GeSi13C2 (Cm) by r²SCAN => mean density of states in a window of roughly ±0.4 eV centred on E_F 0.083 states/eV per atom
Mg6FePd5In2 (C2/m), middle pair by r2SCAN+rVV10 => mean density of states in a window of roughly ±0.4 eV centred on E_F 0.369 states/eV per atom, degree of spin polarisation around E_F -5.36 %, M_tot per cell 5.171 μ_B, maximum local spin moment 2.814 μ_B
Co2Ni3Si10 (I4/mmm), Al substituting for Si (site 3 of 3), 2.5% Al by rMGGAC (remark: doubtful: the run may have ended in a false, metastable or unconverged electronic or spin state) => mean density of states in a window of roughly ±0.4 eV centred on E_F 0.160 states/eV per atom
Nb2Cr3Al (R-3m), neutral Nb vacancy, 24-atom cell by HSE => mean density of states in a window of roughly ±0.4 eV centred on E_F 0.542 states/eV per atom
TaVMo8Si6 (C2) by r2SCAN+SOC => mean density of states in a window of roughly ±0.4 eV centred on E_F 0.601 states/eV per atom
D022 VAl3 by LAK => mean density of states in a window of roughly ±0.4 eV centred on E_F 0.244 states/eV per atom
La6As2SeS3 (C2/m), neutral S vacancy (site 1 of 2), 36-atom cell by r2SCAN+SOC => mean density of states in a window of roughly ±0.4 eV centred on E_F 0.488 states/eV per atom
Nb3Si2 (P4/mbm), tantalum dopant on a niobium site (6-fold site), 1 out of 18 by GGA-PBEsol => mean density of states in a window of roughly ±0.4 eV centred on E_F 0.593 states/eV per atom
Hf2Pt2Se3Te5 (P1) by r2SCAN+rVV10 => mean density of states in a window of roughly ±0.4 eV centred on E_F 0.173 states/eV per atom
Ti2ZnSn (P4/mmm), Al substituting for Sn, 1 in 8 by r2SCAN+SOC => mean density of states in a window of roughly ±0.4 eV centred on E_F 0.721 states/eV per atom
Ti2Ni2Zn3 (R-3m), Co substituting for Ni, 1 in 8 by HSE => mean density of states in a window of roughly ±0.4 eV centred on E_F 0.362 states/eV per atom
AuAl (P-6m2), In substituting for Al, 5.56% In by HSE12s => mean density of states in a window of roughly ±0.4 eV centred on E_F 0.265 states/eV per atom
Ti2NbSn (P4/mmm), molybdenum dopant on a titanium site, 1 out of 16 by r²SCAN => mean density of states in a window of roughly ±0.4 eV centred on E_F 0.765 states/eV per atom
BaPd2Ag4 (I4/mmm) by HSE12s => mean density of states in a window of roughly ±0.4 eV centred on E_F 0.234 states/eV per atom
MoIr2 (Pnma), platinum dopant on an iridium site (site 2 of 2), 1 out of 16 by HSE => mean density of states in a window of roughly ±0.4 eV centred on E_F 0.395 states/eV per atom
GdIrIn (P31m), manganese dopant on an iridium site (next to 6 Gd and 3 In), 1 out of 9 by r²SCAN => mean density of states in a window of roughly ±0.4 eV centred on E_F 0.666 states/eV per atom, degree of spin polarisation around E_F 2.47 %, M_tot per cell 69.83 μ_B, maximum local spin moment 7.149 μ_B
LuFe4Al8 (I4/mmm) by r2SCAN+rVV10 => mean density of states in a window of roughly ±0.4 eV centred on E_F 0.461 states/eV per atom, degree of spin polarisation around E_F -39.58 %, maximum local spin moment 1.949 μ_B [experiment: ordered moment 1.3 μB (for Fe)]
Pd12CuSb3 (P4/mmm), neutral antimony on the palladium site (site 4 of 5), supercell of 32 atoms by BEEF-vdW => mean density of states in a window of roughly ±0.4 eV centred on E_F 0.477 states/eV per atom
CrPt7 (Fm-3m), manganese dopant on a chromium site, 1 out of 4 by r²SCAN => mean density of states in a window of roughly ±0.4 eV centred on E_F 1.188 states/eV per atom, degree of spin polarisation around E_F 20.14 %, M_tot per cell 18.36 μ_B, maximum local spin moment 4.304 μ_B
WTi2O6 (C222) by optB88-vdW => mean density of states in a window of roughly ±0.4 eV centred on E_F 0.494 states/eV per atom, degree of spin polarisation around E_F 5.35 %, maximum local spin moment 0.528 μ_B
In4N2PAs (R3m), carbon dopant on a nitrogen site (site 2 of 2), 1 out of 8 by GGA-PBEsol => mean density of states in a window of roughly ±0.4 eV centred on E_F 0.118 states/eV per atom
FeCu2Al4 (I4/mmm), cobalt dopant on a copper site, 10% Co-doped by HSE => mean density of states in a window of roughly ±0.4 eV centred on E_F 0.348 states/eV per atom
Sc3Co2Zn3 (P31m), indium dopant on a zinc site, 1 out of 9 by HISS (remark: doubtful: it relaxed to a cell whose proportions differ from the given one's by over 8%) => mean density of states in a window of roughly ±0.4 eV centred on E_F 0.421 states/eV per atom
TaW5Mo3 (P-1), neutral tungsten on the molybdenum site (site 4 of 4), supercell of 36 atoms by GGA-PBEsol => mean density of states in a window of roughly ±0.4 eV centred on E_F 0.451 states/eV per atom